Simulation summary

Hf2ZrTiO8 (space group Pm, monoclinic), uniaxial strain ∥ [010]: +1.6% / DFT-PBEsol / calculated smallest direct gap 3.036 eV
Hf3Si3N8 (space group R3) / DFT-r2SCAN / calculated smallest direct gap 3.242 eV
ilmenite-type magnesium titanium trioxide / GW (G0W0 from PBE) / calculated smallest direct gap 5.718 eV; vs experiment: band gap = 3.7 eV (298 K)
lanthanum scandium oxide (space group P3m1, trigonal), constrained to the LaLuO3 lattice / HSEsol / calculated smallest direct gap 4.182 eV; vs experiment: unstrained LaScO3 (Pnma): band gap = 6.0 eV (onset of optical conductivity)